Calculated properties

| Formula | Symmetry | Case | measured | Theory | Remark | Result |
|---|---|---|---|---|---|---|
| ζ′-Au5Sn | - | uniaxial strain ∥ [1-100]: -4.5%, transverse dimensions constant | - | DFT-PBE | - | density of states within about 0.2 eV of the Fermi level 0.258 states/eV per atom; energy relative to the unstrained cell 20.20 meV/atom; uniaxial stress, positive in tension -8.452 GPa |
| PbSnO3 (lead metastannate) | P4mm | - | PbSnO3 (Fd-3m): band gap 2.8 eV (powder, UV-vis diffuse reflectance) | DFT-HSE06 | - | theoretical band gap 2.65 eV |
| GeGa2Se2Te2 | I-4m2 | at the lattice parameters of GeSc2Se2Te2 | - | DFT (LDA) | - | density of states within about 0.2 eV of the Fermi level 0.492 states/eV per atom |
| Ge2ZrTiO6 | Pmm2 | - | - | DFT-PBEsol | - | theoretical band gap 1.46 eV |
| ilmenite-type magnesium metastannate | - | - | MgSnO3 (phase not stated): optical gap 3.38 eV (film, direct allowed, spray-deposited from 1:1 Mg:Sn solution, annealed at 500 C, Tauc plot) | GW (G0W0@PBEsol) | - | theoretical band gap 4.58 eV |
| PdNiGeSi | Pm | - | - | DFT-PBE | - | theoretical band gap 0.00 eV |
| ZrS2 (zirconium disulphide) | - | sheet | - | DFT-PBEsol | without LO-TO splitting | highest zone-center phonon frequency 343 cm-1 |
| demicheleite-(I) (bismuth thioiodide) | - | - | - | r²SCAN+D3(BJ) | - | mean electron effective mass 0.36 m_e |